Calculations on AuAgIn (F-43m) with PBEsol (remark: without LO-TO splitting) yield a highest optical phonon frequency at Γ of 147 cm-1. With PBE, we obtain for SnSi3O8 (Immm) a lattice parameter a of 5.681 Å, a b-axis length of 6.117 Å, a c of 6.330 Å, a mass density of 4.996 g/cm³ and a mean nearest-neighbour distance of 1.812 Å. Calculations on Ti<sub>4</sub>C<sub>3</sub> (R3m) ([0001] axis strained uniaxially by +2%) with LDA yield a near-Fermi-level density of states (DOS, window half-width ≈ 0.2 eV) of 0.392 states/eV per atom. Calculations on Mg<sub>3</sub>P<sub>2</sub> (Pn-3m) with r²SCAN yield an average volume per atom of 21.5 Å^3/atom. Measurements on it find a volume of 20.75 Å³/atom (diffraction). With PBE, we obtain for B2 RbCl (-0.5% isotropic strain within the (110) plane) (remark: doubtful) a hole effective mass (harmonic mean over directions) of 1.428 m0. With PBEsol, we obtain for Cd<sub>6</sub>S<sub>5</sub>Se (Cm) (+2% isotropic strain within the (001) plane) a theoretical direct gap E<sub>g</sub>,dir of 0.855 eV. Calculations on Fe<sub>6</sub>CoPt (P4/mmm) ([110] axis strained uniaxially by -3%) with EAM (force field) yield an average volume per atom of 11.4 Å^3/atom. With MACE-MPA-0 (machine-learned potential), we obtain for LiCrS<sub>2</sub> (C2/m) a heat of formation of -0.99 eV/atom. With PBEsol, we obtain for ordered Sn<sub>0.2</sub>Si<sub>0.8</sub>C (P3m1) a heat of formation of 0.05 eV/atom. With WC, we obtain for a two-dimensional (2D) nanosheet of MoTe<sub>2</sub> (isotropic in-plane strain of +0.8%) a near-Fermi-level density of states (DOS, window half-width ≈ 0.2 eV) of 0.209 states/eV per atom, an E<sub>strain</sub> of 1.698 meV per atom and an avg. in-plane σ<sub>2D</sub> (tension > 0) of 0.934 N/m. With PBEsol, we obtain for cubic CoPb<sub>2</sub>TeO<sub>6</sub> (remark: not the ground state; doubtful: it includes the strain energy of another functional's geometry) a heat of formation of -1.00 eV/atom. With PBE0, we obtain for BeO (F-43m) a theoretical bandgap energy of 9.39 eV. In the lab, BeO (wurtzite, P63mc) shows a band gap of 10.5 eV (approximate value). With revPBE, we obtain for ZnZrO3 (R3c) a theoretical bandgap energy of 3.88 eV. With PBE, we obtain for Hf<sub>3</sub>NbFe<sub>8</sub> (P3m1) ([0001] axis strained uniaxially by -0.8%) a lattice parameter a of 4.916 Å, a c of 7.919 Å, a mass density of 10.77 g/cm³, a mean nearest-neighbour distance of 2.567 Å, a shortest bond length from Hf to its first coordination sphere of 2.806 Å and a maximum first-shell bond length around hafnium of 3.012 Å. With SevenNet-l3i5 (machine-learned potential), we obtain for tetragonal SrSnO<sub>3</sub> (I4/mcm) (-1.5% isotropic strain within the (100) plane) an E<sub>strain</sub> of 5.434 meV per atom and a mean biaxial stress (tension positive) of -4.320 GPa. Calculations on HfZrCN (P3m1) ([1-100] axis strained uniaxially by -1.2%) with r²SCAN yield an average transverse strain of 0.261 %. Calculations on ordered AgGa<sub>1.5</sub>Al<sub>1.5</sub> (P-4m2) with PBEsol yield a near-Fermi-level density of states (DOS, window half-width ≈ 0.2 eV) of 0.355 states/eV per atom. With HSE06@PBE, we obtain for BaSnN<sub>2</sub>C<sub>2</sub>S<sub>2</sub>Cl<sub>2</sub> (Pm) a theoretical bandgap energy of 3.39 eV. With PBEsol, we obtain for γ-TiAl (P4/mmm) (-2.4% isotropic strain within the (100) plane) a lowest zone-center optical phonon frequency (negative if imaginary) of 285.7 cm-1. With SCAN, we obtain for Ta<sub>3</sub>MoS<sub>7</sub>Se (P3m1) (remark: doubtful) a near-Fermi-level density of states (DOS, window half-width ≈ 0.4 eV) of 0.464 states/eV per atom. Calculations on Pd5IrGeSi2 (Amm2) with BLYP yield a heat of formation of -0.43 eV/atom. With PBE, we obtain for W<sub>2</sub>P (I4<sub>1</sub>/amd) an average volume per atom of 15.8 Å^3/atom. With PBE, we obtain for HgPbO<sub>3</sub> (R32) (-1% isotropic strain within the (0001) plane) (remark: doubtful) a near-Fermi-level density of states (DOS, window half-width ≈ 0.2 eV) of 0.149 states/eV per atom. With PET-OMat-S (machine-learned potential), we obtain for Li<sub>2</sub>MgMnPd<sub>4</sub> (R-3m) a lowest zone-center optical phonon frequency (negative if imaginary) of 77.30 cm-1. With PBEsol, we obtain for ordered Hf<sub>0.5</sub>Zr<sub>0.5</sub>O<sub>2</sub> (P2<sub>1</sub>/c) a structural energy difference relative to the R-3m form of 9.52 meV per atom. Calculations on Ba<sub>3</sub>ZrTi<sub>2</sub>O<sub>9</sub> (Cmm2) (-0.8% isotropic strain within the (100) plane) with PBEsol yield a conduction-band effective mass of 0.61 m0. With WC, we obtain for CaSn (Cmcm) ([001] axis strained uniaxially by -2%) (remark: doubtful) a Fermi velocity averaged over the Fermi surface of 4.210 10⁵ m/s. Calculations on RuFe (Cm) (+0.5% isotropic strain within the (001) plane) with PBE+rVV10L (remark: doubtful) yield a near-Fermi-level density of states (DOS, window half-width ≈ 0.2 eV) of 1.461 states/eV per atom. Calculations on CdZnSiTe<sub>4</sub> (Ama2) with PET-OMat-S (machine-learned potential) yield an average volume per atom of 33.7 Å^3/atom. With rev-vdW-DF2, we obtain for LiP<sub>2</sub>VSe<sub>6</sub> (C2) a mass density of 4.356 g/cm³, a mean nearest-neighbour distance of 2.313 Å, a lattice parameter a of 6.285 Å, a b-axis length of 10.92 Å, a c of 6.900 Å and a ∠(a, c) of the conventional cell of 107.1 deg. With AM05, we obtain for ordered Ta<sub>0.5</sub>Nb<sub>0.5</sub>P (C2) (remark: doubtful: it includes the strain energy of another functional's geometry) a heat of formation of -1.06 eV/atom. With r²SCAN+rVV10, we obtain for Ge<sub>2</sub>Y<sub>2</sub>Te<sub>5</sub> (P-3m1) a theoretical direct gap E<sub>g</sub>,dir of 1.029 eV.